According to DFT-PBE, monoclinic C6GePbSi6Sn2 in Pm (remark: doubtful: the cell and its end members may not have kept one structure) has an energy of mixing from GeSi3C3Sn and PbSi3C3Sn in the Pm structure of 10.38 meV/atom.

According to DFT-PBE, trigonal ordered Ga0.5Al0.5P in P3m1 has a lattice constant a of 3.884 Å, a lattice constant c of 6.389 Å, a density of 3.157 g/cm³, a mean distance to the nearest neighbour of 2.381 Å and a shortest distance between two atoms of 2.378 Å.

At the DFT-PBE level, orthorhombic O6Si2Sn in C222 shows an electron effective mass of 0.63 electron masses.

At the DFT-HSE06 level, a sheet of orthorhombic GeS in Pnma (4 layers) shows a calculated smallest direct gap of 2.128 eV. Measurements on bulk GeS (Pnma) find a smallest direct gap of 1.6 eV (single crystal, room-temperature absorption).

According to DFT-r2SCAN, a rock salt EuO(001) slab (9.9 Å thin film) (remark: doubtful: it includes the strain energy of another functional's geometry) has a surface energy of 0.62 J/m².

According to DFT-r2SCAN, a S-for-N substitution (SN) (site 1 of 2) in β-N4Si3 in P63/m (1/16 substitution) has a calculated widest gap near the Fermi level of 3.820 eV and a calculated gap between filled and empty levels of 0.000 eV. Experimentally, undoped N4Si3 (amorphous) has a band gap of 5.0 eV (approximate value).

According to rSCAN, the (110) surface of AlSb in F-43m (11.0 Å film) has an ionization energy of 5.13 eV. When it is measured, the ionisation energy is 5.22 eV ((110) face).

According to optB88-vdW, GaAlN2 in Cm has a calculated widest gap near the Fermi level of 3.014 eV and a calculated gap between filled and empty levels of 3.014 eV.